First-principles data

## monoclinic Ta2Ba3Se9 (space group P2_1/c, no. 14)
revTPSS results
enthalpy of formation: -1.36 eV per atom

## Li2ZnSnSe4 (space group Pc)
PBE results
calculated direct band gap: 1.53 eV
experimental value: band gap = 2.0 eV (powder, diffuse reflectance)

## orthorhombic KYTe2O6 (space group Pnma, no. 62)
r2SCAN, corrected for spin-orbit coupling results
enthalpy of formation: -2.03 eV per atom

## rhombohedral CrPdO2 (space group R-3m, no. 166)
HSEsol results
remark: in its own antiferromagnetic order
net magnetic moment μ: 0.00 Bohr magnetons per atom

## alpha-CsCl (space group Pm-3m)
PBE0 results
bulk modulus: 16 GPa
experimental value: bulk modulus = 18.2 GPa (295 K, average of room-temperature measurements in Landolt-Börnstein)

## zinc blende indium monoarsenide
revPBE+D3 results
compressional wave velocity vp: 3.99 km/s
transverse sound velocity vt: 2.12 km/s
Debye temperature: 230 K
experimental value: longitudinal speed of sound = 4.28 km/s, transverse speed of sound = 2.35 km/s, Debye temperature = 249 K (bulk value)

## rutile zinc(II) fluoride (space group P4_2/mnm, no. 136)
r2SCANh results
remark: the highest polar mode's
transverse optical phonon frequency at the Γ point: 392 cm-1

## pyrite-type ruthenium oxide
r2SCAN+D3 results
elastic constant C33: 457 GPa
elastic constant C44: 178 GPa
elastic constant C66: 178 GPa
experimental value: C44 = 144 GPa (cubic Pa-3, Brillouin scattering)

## tetragonal Na3PS4 (space group P-421c)
r2SCAN+rVV10 results
remark: without LO-TO splitting
highest phonon wavenumber at q = 0 (without LO–TO splitting): 561 cm-1
experimental value: highest zone-centre phonon = 570 cm⁻¹ (powder, 100 K, Raman)

## hexagonal Sn3Hf5 (space group P6_3/mcm, no. 193)
HSE06+D3 results
mean atomic volume: 20.9 Å3/atom
experimental value: volume = 22.19 Å³/atom (diffraction)

## LuCoC2 (space group Amm2)
vdW-DF3-opt2 results
mean atomic volume: 11.2 Å3/atom

## monoclinic SrHI3O9 (space group P2_1/c, no. 14), on the r2SCAN structure
r2SCANh results
calculated band gap: 4.45 eV

## zircon-type yttrium(III) phosphate
r2SCAN0 results
mean atomic volume: 11.8 Å3/atom
experimental value: volume = 11.94 Å³/atom (diffraction)

## β-lead difluoride
PBEsol results
bulk modulus: 76 GPa
experimental value: bulk modulus = 60.17 GPa (fluorite, single crystal, 298 K, adiabatic, resonance)

## monoclinic Sn2P2S6 (tin hexathiohypodiphosphate) (space group Pc, no. 7)
HSEsol results
enthalpy of formation: -0.40 eV per atom

## monoclinic V3BiPb3O12 (space group Cc, no. 9)
r2SCAN results
calculated band gap: 2.88 eV

## Heusler GaHfNi2
B3LYP results
cell length a: 6.113 Å
experimental value: a = 6.045 Å (diffraction)

## Na2Mg(CO3)2 (space group R-3)
HSEsol, Reuss's bound, as under hydrostatic pressure results
bulk modulus: 71 GPa
experimental value: bulk modulus = 71.1 GPa (single crystal, synchrotron single-crystal XRD in a diamond-anvil cell to 13.7 GPa)

## orthorhombic La2S3 (lanthanum(III) sulfide) (space group Pnma, no. 62)
r2SCAN+rVV10 results
compressional wave velocity vp: 5.03 km/s
transverse sound velocity vt: 2.72 km/s
Debye temperature: 308 K
experimental value: Debye temperature = 317 K (α)

## triclinic Na2Be4B4O11 (space group P1, no. 1)
vdW-DF2 results
enthalpy of formation: -2.80 eV per atom

## NbS2Cl2 (space group C2/m)
RPBE results
remark: it relaxed far from the starting structure
mean atomic volume: 29.5 Å3/atom
experimental value: volume = 21.75 Å³/atom (diffraction)

## spinel cobalt(II,III) sulfide
optB88-vdW results
enthalpy of formation: -0.54 eV per atom
experimental value: formation enthalpy = -347.5 kJ/mol (linnaeite, 298 K)

## cubic Sn3Ce (space group Pm-3m, no. 221)
r2SCAN+rVV10 results
cell length a: 4.694 Å
experimental value: a = 4.711 Å (cubic)

## cubic IrAs3 (iridium triarsenide) (space group Im-3, no. 204)
PBEsol results
bulk modulus: 144 GPa
experimental value: bulk modulus = 150 GPa (skutterudite)